Simulation summary

r2SCAN gives PtTe [No. 131] a volume of 26.6 Å³ per atom. Experimentally, PtTe (P63/mmc) has a volume of 19.93 Å³/atom (diffraction). PET-MAD-S 1.6 (machine-learned potential) gives CaRh2Al2 [P4/nmm] a volume of 18.1 Å³ per atom. r2SCAN predicts that Mg6STeSe4 [No. 12] has a volume of 20.9 Å³ per atom. PET-OMAD-S (machine-learned potential) gives NbV5 [No. 10] a volume of 13.7 Å³ per atom. PET-OMAD-S (machine-learned potential) gives Na2Nb2Se3S [No. 156] a volume of 19.4 Å³ per atom. HSE06+D3 predicts that ordered Si0.5Ge0.5S [No. 5] has a volume of 25.5 Å³ per atom. HSE06 predicts that cobalt sulfarsenide (CoAsS) [No. 198] has a volume of 14.1 Å³ per atom. In the lab, CoAsS (Pca21) shows a volume of 14.49 Å³/atom (diffraction). TM gives CsCl-type BeCu a volume of 9.4 Å³ per atom. In the lab, it shows a volume of 9.82 Å³/atom (diffraction). r²SCAN+D3(BJ) predicts that PtTa2S4Se2 [No. 12] has a volume of 20.2 Å³ per atom. PET-MAD-S 1.6 (machine-learned potential) gives TaRuCu2 [No. 139] a volume of 13.6 Å³ per atom. SevenNet-0 (machine-learned potential) predicts that Hf2NiSi2 [C2/m] has a volume of 15.7 Å³ per atom. r2SCAN predicts that ScGaO3 [No. 148] has a volume of 10.8 Å³ per atom. BEEF-vdW predicts that Nb5V3Pd [No. 44] has a volume of 16.4 Å³ per atom. PBEsol predicts that Ti4Mn2Rh4Au2AlGa3 [No. 42] has a volume of 14.0 Å³ per atom. r2SCAN predicts that TaAu4 [No. 139] has a volume of 17.5 Å³ per atom. PBEsol predicts that Zr3Pd5 [No. 123] has a volume of 17.1 Å³ per atom.